DFT results

At the DFT (PBEsol) level, Cu2ZnSiS4 (Pmn21) (+1.5% uniaxial strain along [001]) shows an average volume per atom of 18 Å³ per atom. Experimentally, unstrained Cu2ZnSiS4 (Pmn21) has a volume of 18.26 Å³/atom (296 K, diffraction).